First-principles data

GeSiAs$_{2}$Cl$_{2}$ (space group C2), +1.5% (001) biaxial strain
functional: PBE+D3(BJ)
a: 7.934 Å
b lattice parameter: 11.21 Å
c-axis length: 5.148 Å
ρ: 2.990 g/cm³
average nearest-neighbor distance ⟨d$_{NN}$⟩: 2.180 Å
minimum first-shell distance around Cl: 2.093 Å

Ni$_{3}$Fe$_{2}$GeO$_{8}$ (space group P6$_{3}$mc)
functional: PBE+U
a: 5.878 Å
c-axis length: 9.835 Å

Cs$_{2}$Sn$_{4}$Cl$_{5}$Br$_{5}$ (space group Cm), +2.4% axial strain in the [100] direction
functional: DFT (PBE)
a: 12.36 Å
b lattice parameter: 15.69 Å
c-axis length: 8.599 Å
ρ: 3.740 g/cm³
average nearest-neighbor distance ⟨d$_{NN}$⟩: 2.816 Å
minimum first-shell distance around Cs: 3.700 Å

KPb2Cl5 (space group I4/mcm), at 3 GPa
functional: DFT (PBEsol)
a: 7.779 Å
c-axis length: 12.65 Å
ρ: 5.472 g/cm³
average nearest-neighbor distance ⟨d$_{NN}$⟩: 2.832 Å
mean K-site bond distance (CN = 10): 3.217 Å
experimental value: KPb2Cl5 (monoclinic, P21/c) at ambient pressure: density 4.629 g/cm³

L10 FePt (space group P4/mmm)
functional: DFT (PBEsol)
a: 2.689 Å
c-axis length: 3.731 Å
ρ: 15.45 g/cm³
average nearest-neighbor distance ⟨d$_{NN}$⟩: 2.663 Å
experimental value: a = 2.722, c = 3.7 Å (diffraction); FePt (tetraferroplatinum, tetragonal, P4/mmm): density 15.16 g/cm³

Cd$_{2}$HgS$_{2}$Se (space group P3m1)
functional: DFT (PBE)
a: 4.263 Å
c-axis length: 10.46 Å
ρ: 5.731 g/cm³
average nearest-neighbor distance ⟨d$_{NN}$⟩: 2.596 Å
minimum first-shell distance around S: 2.571 Å
first-shell S bond distance (max.): 2.589 Å

ZrO2 (space group Pca21)
functional: DFT (PBEsol)
a: 5.257 Å
b lattice parameter: 5.050 Å
c-axis length: 5.070 Å
ρ: 6.081 g/cm³
average nearest-neighbor distance ⟨d$_{NN}$⟩: 2.066 Å
minimum first-shell distance around O: 2.035 Å
experimental value: a = 5.26, b = 5.068, c = 5.077 Å (diffraction, on the paper's own axes); ZrO2 (phase not stated): density 6.1 g/cm³ (ceramic, hot isostatically pressed)

YAlO3 (space group R-3c), -2.4% uniaxial strain along [0001]
functional: DFT (PBEsol)
a: 5.280 Å
c-axis length: 12.29 Å
ρ: 5.501 g/cm³
average nearest-neighbor distance ⟨d$_{NN}$⟩: 1.951 Å
minimum first-shell distance around Al: 1.881 Å
first-shell Al bond distance (max.): 1.881 Å
experimental value: YAlO3 (orthorhombic, Pnma): density 5.35 g/cm³ (single crystal, undoped)